rhombohedral BaCa$_{2}$As$_{2}$O$_{8}$ (R$\bar{3}$, #148)
functional: r2SCAN+rVV10
formation energy: -2.55 eV per atom

orthorhombic PbCaSr (Pnma, #62)
functional: r2SCAN
average volume per atom: 35.7 Å³/atom
experiment: volume 35.84 Å³/atom (diffraction)

rhombohedral Tm$_{2}$GeS (R$\bar{3}$m, #166)
functional: HSE06
remark: 4f levels left out
theoretical bandgap: 0.00 eV

PaTaO5 (C2/c)
functional: an optimally tuned hybrid (PBE-based)
tuned percentage of short-range HF exchange: 24.8 %
quadratic spread of the Wannier function used to tune the functional: 1.11 Å²

Cd3Zn2TeS4 (Imm2)
functional: DD-r2SCANH with spin-orbit coupling
theoretical bandgap: 1.72 eV

hexagonal ordered Cs$_{0.25}$K$_{0.75}$ (P6$_{3}$/mmc, #194)
functional: r2SCAN+rVV10
average volume per atom: 85.3 Å³/atom

monoclinic IrMo$_{2}$Ti$_{8}$ (C2/m, #12)
functional: r2SCAN
elongation of the Wulff polyhedron: 1.03
flatness of the equilibrium crystal shape: 1.01
largest {hkl} Wulff area fraction: 20 %
area-weighted mean surface energy from the Wulff construction: 2.21 J/m^2
nanoparticle formation energy (size 5 nm): 0.020 eV per atom
sphericity (Wulff construction): 0.96

Pt4AlGe3 (Pm), (001) surface
functional: r2SCAN
surface energy σ: 1.39 J/m^2

tetragonal ZnCdMg$_{2}$Se$_{4}$ (I$\bar{4}$2m, #121)
functional: DD-RSH-CAM with spin-orbit coupling
theoretical smallest vertical gap relative to the band gap E$_{g}$, both from DD-RSH-CAM: 0.00 eV

orthorhombic InZr$_{3}$S (Cmcm, #63)
functional: r2SCAN+rVV10
net magnetic moment μ: 0.00 μB per atom

stannite-type ZnCu$_{2}$GeS$_{4}$
functional: r2SCAN
theoretical min. direct gap: 0.75 eV
experiment: band gap 2.25 eV (stannite, 300 K, direct)

monoclinic SnGaY$_{2}$ (P2$_{1}$/m, #11)
functional: PBEsol
crystal density: 6.12 g/cc
formation energy ΔE$_{cp}$ relative to the most competing phases: 0 meV/atom
total DOS at the Fermi energy: 0.71 per eV per atom